{"formula": "C₆H₂F₄", "sg": "P2₁/c, monoclinic", "case": "under an applied pressure of 8 GPa", "experimental value": "C6H2F4 (P21/c) at ambient pressure: volume = 11.81 Å³/atom (173 K, diffraction)", "xc": "r2SCAN+D3(BJ)", "cell volume per atom [Å3/atom]": 8.4}
{"formula": "Pt2AuSn4", "sg": "R-3m", "xc": "OFR2", "cell volume per atom [Å3/atom]": 21.7}
{"formula": "Ta₂CN", "sg": "P4/mmm, tetragonal", "xc": "r²SCAN", "cell volume per atom [Å3/atom]": 10.9}
{"formula": "CoNi₁₂Ag₃", "sg": "P4/mmm, tetragonal", "xc": "r²SCAN", "cell volume per atom [Å3/atom]": 11.8}
{"formula": "LaYRh2In4", "sg": "C2/m", "case": "at 4.5 GPa", "xc": "r²SCAN", "cell volume per atom [Å3/atom]": 21.5}
{"formula": "Ba₆NiAu", "sg": "P3̄1c, trigonal", "xc": "HSE06", "cell volume per atom [Å3/atom]": 52.0}
{"formula": "TiNbCo5Pt", "sg": "Pmm2", "xc": "PET-OMat-S (machine-learned potential)", "cell volume per atom [Å3/atom]": 12.4}
{"formula": "Ba₆MgAg", "sg": "I4/mmm, tetragonal", "xc": "r²SCAN", "cell volume per atom [Å3/atom]": 51.8}
{"formula": "RuCo3GeSi3", "sg": "R3", "xc": "PET-OMat-S (machine-learned potential)", "cell volume per atom [Å3/atom]": 11.9}
{"formula": "GaLuO₃", "sg": "R3m, rhombohedral", "xc": "PBEsol", "cell volume per atom [Å3/atom]": 12.7}
{"formula": "SrPtPb", "sg": "P6₃/mmc, hexagonal", "xc": "r²SCAN", "cell volume per atom [Å3/atom]": 26.7}
{"formula": "KHf2PbO6", "sg": "C2/c", "xc": "PBEsol", "cell volume per atom [Å3/atom]": 17.4}
{"formula": "Fe₃Ni", "sg": "P2/m, monoclinic", "case": "uniaxial strain ε = +2% along [100]", "xc": "MEAM (force field)", "cell volume per atom [Å3/atom]": 11.8}
{"formula": "InAsS4", "sg": "I-4", "xc": "LDA", "cell volume per atom [Å3/atom]": 23.4}
{"formula": "C₄H₆N₄O₃Se₂", "sg": "P1̄, triclinic", "xc": "r2SCAN+rVV10", "cell volume per atom [Å3/atom]": 10.9}
{"formula": "CuBSSe", "sg": "Cc, monoclinic", "case": "under biaxial strain of +1.6% in the (100) plane", "xc": "PET-OMAD-S (machine-learned potential)", "cell volume per atom [Å3/atom]": 15.4}